Calculated properties

Task: estimate the r2SCAN+rVV10 result for In2AlClF4 (P2).
Answer: volume 17 Å³ per atom

Task: estimate the r2SCAN meta-GGA result for LiAg3Bi2O6 (P6_322).
Answer: volume 16 Å³ per atom

Task: estimate the r2SCAN+rVV10 result for Li2Po (Fm-3m).
Answer: volume 25 Å³ per atom

When CuO (C2/c) is measured, the volume is 10.13 Å³/atom (diffraction).
Q: What does GGA-PBEsol give for cupric oxide (CuO) (P4_2/mmc)?
A: The volume is 11 Å³ per atom.

Q: What does r2SCAN meta-GGA give for PtSbS (P213)?
A: The volume is 20 Å³ per atom.

Q: What does r2SCAN meta-GGA give for K3LiIrO4 (C2/m)?
A: The volume is 17 Å³ per atom.

Task: estimate the r2SCAN+U result for AgFeF3 (Cmmm).
Answer: volume 13 Å³ per atom

Task: estimate the r2SCAN meta-GGA result for LiCeMn4 (F222).
Answer: volume 19 Å³ per atom

Q: What does HSE06 hybrid DFT give for Lu5Ag3F18 (P-6)?
A: The volume is 13 Å³ per atom.

Task: estimate the r2SCAN+U result for NiCoF6 (R-3).
Answer: volume 11 Å³ per atom

Task: estimate the r2SCAN meta-GGA result for GdAg4Zn (F-43m).
Answer: volume 20 Å³ per atom

Task: estimate the r2SCAN+rVV10 result for Sn2SbSe2I3 (Cmcm).
Answer: volume 32 Å³ per atom

Task: estimate the HSEsol result for cesium strontium bromide (CsSrBr3) (Imma).
Answer: volume 40 Å³ per atom

Task: estimate the r2SCAN meta-GGA result for K3NBr6 (C2/m).
Answer: volume 35 Å³ per atom

Task: estimate the r2SCAN meta-GGA result for VCo5Pt2 (Pmmm).
Answer: volume 12 Å³ per atom

Task: estimate the HSE06 hybrid DFT result for LaMnPO (P4/nmm).
Answer: volume 19 Å³ per atom